HSE06@PBE run on ordered Al0.25In0.75P (space group #215) finished: theoretical band gap = 1.74 eV; vs measured: Al0.25In0.75P (alloy, P63mc): band gap 2.05 eV (nanostructure, 300 K, cathodoluminescence)
HSE06+D3(BJ)-ATM run on Mg4SnSi3N8 (space group P3m1) finished: theoretical band gap = 2.12 eV